compound & symmetry & system & method & result & expt. \\
\hline
Ga3P2Sb & I-4m2 & at a pressure of 6 GPa & HSE06 & calculated electronic band gap 1.35 eV & Ga3P2Sb (alloy, F-43m): band gap 1.7 eV (film, spectroscopic ellipsometry) \\
Ga6N2PAs3 & P3m1 & - & MACE-MPA-0 (machine-learned potential) & cell volume per atom 19.0 Å3/atom & - \\
PtPbF6 & R-3 & - & PBEsol & electron effective mass 1.10 m_0 & - \\
LaInAlSn & Pmmm & - & PBEsol & softest optical mode frequency at q = 0 (negative if unstable) 57.99 cm-1; electron-phonon coupling strength λ 0.571; conduction-electron mean free path at 300 K 7.500 nm & - \\
AuIrO2 & P6_3/mmc & - & LDA+U & directional harmonic mean hole mass ⟨1/mh*⟩⁻¹ 2.686 m_0; G_VRH 46.53 GPa; Young's modulus (Voigt–Reuss–Hill average) 130.4 GPa; C11 282.9 GPa; C12 156.2 GPa & - \\
Mg2ZnTe3 & P-3m1 & - & PET-OMat-S (machine-learned potential) & ΔEf -0.58 eV atom⁻¹ & - \\
Sn4ZnPbS2Te4 & Cm & - & PBEsol & crystal density 6.278 g/cc; average nearest-neighbor distance 2.725 Å; unit cell dimension b 4.316 Å; lattice constant c 7.430 Å; conventional unit-cell parameter β 106.7 degrees; Zn-site bond distance averaged over the first neighbor shell 2.313 Å & - \\
CaAgSb & P6_3mc & - & PBEsol & G_VRH 33.07 GPa; Young's modulus (Voigt–Reuss–Hill average) 83.44 GPa; C11 114.8 GPa; C12 57.75 GPa; C13 29.85 GPa; C33 79.28 GPa & - \\
MgNbGa2 & P4/mmm & lattice fixed to that of MgZrGa2 & LDA & softest optical mode frequency at q = 0 (negative if unstable) 134.8 cm-1 & - \\
Co2MnFe & P4/mmm & - & r2SCAN & crystal density 8.264 g/cc; average nearest-neighbor distance 2.462 Å; average distance between Fe and its 8 nearest neighbours 2.462 Å; average distance between Mn and its 8 nearest neighbours 2.462 Å & - \\
SrMn2P2 & P-3m1 & lattice fixed to that of CaMn2P2 & PBEsol+U+SOC & net magnetic moment μ 0.63 μB per atom & - \\
Ca2Sc2Si2O & I4/mmm & - & PBEsol & cell volume per atom 20.0 Å3/atom & - \\